First-principles data

According to HSE06@PBE, BaSrZrSnO6 (F-43m, No. 216) has a computed band gap of 6.12 eV.
According to PBEsol, an isolated sheet of In2GaSe3 (uniaxial ε = +1% along the shortest lattice translation) has a CBM effective mass of 0.17 m0.
At the RPBE level, an isolated sheet of SnO shows an average in-plane Young's modulus of the sheet of 50.67 N/m.
At the SCAN level, TiN shows an atomic volume of 9.5 Å³/atom. In experiments on it, the volume is 9.49 Å³/atom (diffraction).
According to SevenNet-l3i5 (machine-learned potential), LiBe2BO3F2 (R32, No. 155) (remark: without LO-TO splitting) has a highest phonon wavenumber at q = 0 (without LO–TO splitting) of 1275 cm⁻¹.
At the PBE+U level, EuBi2Nb2O9 (Cmc21) shows a length of lattice vector a of 25.43 Å, a b of 5.632 Å and a c of 5.679 Å.
According to PBEsol, B2 YRh (remark: doubtful) has an average DOS within approximately ±0.2 eV of the Fermi level of 0.556 states/eV per atom and an avg. Fermi velocity vF of 4.817 10⁵ m/s.
According to PBEsol, Al8O8TeSe3 (C2/m, No. 12) (2.5 GPa) has a first-shell O bond distance (max.) of 1.925 Å and a relative volume change of -1.958 %.
At the MACE-MPA-0 (machine-learned potential) level, Cu2MgHfO4 (P-3m1, No. 164) shows a minimum optical phonon frequency ω_min at the Γ point (imaginary modes negative) of -31.61 cm⁻¹.
According to HSE06@PBE, an isolated sheet of Zr3Cl4F2 has an electron affinity χ of 2.45 eV.
At the HSE06 level, an isolated sheet of Zr2SSe3 shows a computed direct band gap of 1.138 eV.
According to PET-OMAD-S (machine-learned potential), Cd4TeSe3 (P-43m) (on the lattice of Hg4TeSe3) has a minimum optical phonon frequency ω_min at the Γ point (imaginary modes negative) of 41.31 cm⁻¹.
According to PBE, Nb3Co3Ge2Si (P-62m, No. 189) (-3% equibiaxial strain in (10-10)) has a computed band gap of 0.00 eV.
According to HSE06@PBE, In2AlAs3 (Pm, No. 6) (under uniaxial strain of -1.2% in the [100] direction) has a computed band gap of 0.99 eV.
At the LDA level, ScBN2 (P-6m2, No. 187) (remark: doubtful: it relaxed to a cell whose proportions differ from the given one's by over 8%) shows a formation energy of -0.17 eV per atom.
According to r2SCAN, rock-salt SrTe (Fm-3m) (+2% uniaxial strain along [111]) has an atomic volume of 37.9 Å³/atom.
At the PBE+U level, CaNi3Ti4O12 (Im-3, No. 204) shows a computed Eg sampled on the k-grid (possibly larger than the full-zone gap, set to 0 when less than 0.1 eV) of 1.92 eV.
At the GFN1-xTB (tight binding) level, SnSi3Ge4 (P-4m2, No. 115) (under uniaxial strain of -1.6% in the [001] direction) shows a computed direct band gap of 0.322 eV.
At the PBE+rVV10L level, an isolated sheet of Ba3SnO4 (remark: doubtful) shows an electron affinity χ of 2.44 eV.
At the PBEsol level, Cd6S5Se (P3m1, No. 156) shows a formation energy of -0.60 eV per atom.
At the PBEsol level, BaPbSn2O6 (Amm2, No. 38) shows a CBM effective mass of 0.23 m0.
At the LDA level, Al2TeS (Fmmm) shows a computed band gap of 0.00 eV.
At the PBEsol level, H2Mg2SiO5 (Imm2, No. 44) shows a CBM effective mass of 0.46 m0.
At the PBE level, MnCoB8 (P2/m, No. 10) (-1.5% equibiaxial strain in (001)) shows an average DOS within approximately ±0.2 eV of the Fermi level of 0.359 states/eV per atom, a near-EF spin polarization of -6.89 %, a highest spin moment of any atom of 0.614 Bohr magnetons, a strain-induced change in total energy of 4.963 meV per atom and an average of the two in-plane principal stresses (tension taken as positive) of -7.156 GPa.